r²SCAN run on LiNbCoIn [F-43m] finished: cell volume per atom = 14.4 Å^3/atom
r²SCAN run on Zr2TaBeB5 [P3m1] finished: incompressibility = 245 GPa
r²SCAN run on Sc3BiN(210) [Pm-3m] finished: workfunction = 3.22 eV
r2SCAN+rVV10 run on paraguanajuatite (Bi2Se3) finished: cell volume per atom = 29.1 Å^3/atom [observed: volume = 28.38 Å³/atom (diffraction)]